First-principles data

AgIn [P6̄m2] (ε_biax = +2% in the (112̄0) plane) was studied in MACE-MPA-0 (machine-learned potential), where its volume equals 21 Å³ per atom.
GaTiTaO6 [P42nm] (at 7.5 GPa) was studied in PBE, where its volume equals 11 Å³ per atom.
Tb₁₁Ni₄In₉ [Cmmm] was studied in PBE, where its lattice constant a equals 14.51 Å, its lattice constant b equals 21.77 Å and its lattice constant c equals 3.652 Å. In experiments on it, a = 14.401, b = 21.632, c = 3.629 Å (300 K, neutron powder diffraction, on the paper's own axes).
Y₃NbO₇ [Cmmm] was studied in r2SCAN, where its calculated band gap equals 3.2 eV.
Within PBEsol, Cu₂NiPb [Fm3̄m] is found to have a density of 11.45 g/cm³, a mean distance to the nearest neighbour of 2.645 Å, a lattice constant a of 6.109 Å and a mean distance from the Pb site to its 8 nearest neighbours of 2.645 Å.
SnGe3S4 [Pm] was studied in PBEsol, where its volume equals 21 Å³ per atom.
GaAl2AsSb2 [Imm2] (at 6 GPa) was studied in r2SCAN, where its volume equals 25 Å³ per atom.
Within r2SCAN, VCoB2 [I-4m2] (at 5 GPa) is found to have a density of states within about 0.2 eV of the Fermi level of 0.427 states/eV per atom.